Q: What does PBEsol give for CsBiCl₆ (R-3m)?
A: The formation energy per atom is -0.97 eV per atom.

Q: What does PBE0 give for SrPbHf2O6 (Pmma) (Pmma order with 33% unlike pairs)?
A: The E_onset (α = 10 μm⁻¹) is 6.049 eV, the reflectance at 589 nm is 12.58 %, the RI at 589 nm is 2.099, the extinction coefficient k at 589 nm is 0.000, the RI at 193 nm is 2.986 and the extinction coefficient k at 193 nm is 0.487.

Task: estimate the Stillinger-Weber (force field) result for Zn₆SSe₄Te (P3m1).
Answer: Hill shear modulus 33.23 GPa, E_Hill 87.55 GPa, C11 138.4 GPa, C12 65.21 GPa, C13 50.22 GPa and C33 116.3 GPa

Q: What does LDA give for C₁₀H₄N₂S₂ (P-1) (at p = 2 GPa)?
A: The conduction-band effective mass is 1.69 mₑ.

Task: estimate the PBEsol result for Zn₃SnO (Pm-3m).
Answer: calculated density 7.068 g/cc, average nearest-neighbour interatomic distance 2.311 Å, a 4.268 Å and average nearest-neighbor distance at the 2-coordinate Zn site 2.134 Å

Q: What does BEEF-vdW give for Ti₄SnSiN₂ (P-6m2)?
A: The formation energy per atom is -1.07 eV per atom.

Q: What does PBEsol give for HfGeO₄ (Cmmm) ((100)-plane biaxial strain: -3.6%)?
A: The E_onset (α = 10 μm⁻¹) is 4.932 eV, the reflectance at 589 nm is 14.16 %, the RI at 589 nm is 2.206, the extinction coefficient k at 589 nm is 0.005 and the extinction coefficient k at 193 nm is 0.855.

Task: estimate the r²SCAN+D3(BJ) result for W2SSe2Te (P3m1).
Answer: volume per atom 21.0 Å3/atom

Q: What does PBEsol give for Cs₃CrO₈ (I-42m)?
A: The formation energy per atom is -1.25 eV per atom.

Q: What does HSE06 give for KTlIn₂Cl₄ (P2/m)?
A: The calculated direct band gap is 2.506 eV.

Task: estimate the r²SCAN+rVV10 result for CO₂ (R-3c).
Answer: formation energy per atom -1.40 eV per atom

Q: What does r²SCAN give for Au₄CuIn₄ (I-42m) (remark: doubtful: this method may have relaxed the cell to another structure than the given one)?
A: The volume per atom is 21.8 Å3/atom.

Task: estimate the MACE-MPA-0 (machine-learned potential) result for Ni2CoAl3 (P3m1).
Answer: Hill shear modulus 52.57 GPa, E_Hill 139.8 GPa, C11 193.4 GPa, C12 105.5 GPa, C13 86.63 GPa and C33 295.9 GPa

Q: What does PBEsol+SOC give for NiAs-type ScTe (-1.6% [11-20] uniaxial strain)?
A: The calculated band gap is 0.00 eV.

Task: estimate the r²SCAN result for YIn₅AlN₇ (R3m) ((0001)-plane biaxial strain: +1%).
Answer: total energy per atom referenced to zero strain 2.933 meV/atom and mean in-plane stress σ_∥ (positive = tensile) 4.078 GPa

Q: What does PBEsol give for Mn₄Ga (I4/m)?
A: The formation energy per atom is -0.03 eV per atom.

Task: estimate the HSE03+SOC result for Hf₃Zr₃PdSb₂ (P-62m).
Answer: density of states N(E) averaged over approximately E_F ± 0.2 eV 0.504 states/eV per atom

Q: What does WC give for B2 NiTi (Pm-3m) (at 16 GPa)?
A: The density of states N(E) averaged over approximately E_F ± 0.2 eV is 1.294 states/eV per atom and the average band velocity magnitude at E_F is 3.652 10⁵ m/s.

Task: estimate the MACE-MPA-0 (machine-learned potential) result for chalcopyrite CuAlS₂ ((110)-plane biaxial strain: +2%).
Answer: volume per atom 19.3 Å3/atom
Measurements on unstrained CuAlS2 (I-42d) find a volume of 18.38 Å³/atom (diffraction).

Q: What does PET-MAD-S 1.6 (machine-learned potential) give for In₃AlAs₂Sb₂ (Pmm2)?
A: The volume per atom is 30.1 Å3/atom.

Q: What does LDA give for TlF (Fm-3m)?
A: The volume per atom is 19.6 Å3/atom.
In experiments on TlF (Pma2), the volume is 20.52 Å³/atom (diffraction).

Q: What does SevenNet-0 (machine-learned potential) give for TiRu2Ni3Al4 (P4mm)?
A: The Hill shear modulus is 55.15 GPa, the E_Hill is 150.4 GPa, the C11 is 240.1 GPa, the C12 is 161.3 GPa, the C13 is 150.2 GPa and the C33 is 247.9 GPa.

Task: estimate the HSE06 result for MgHfBi (P4/nmm) (remark: doubtful: it includes the strain energy of another functional's geometry).
Answer: formation energy per atom -0.33 eV per atom

Task: estimate the PBEsol+SOC result for VPtAl (P6₃/mmc) (FM) (remark: doubtful).
Answer: maximum atom-resolved spin moment 0.150 Bohr magnetons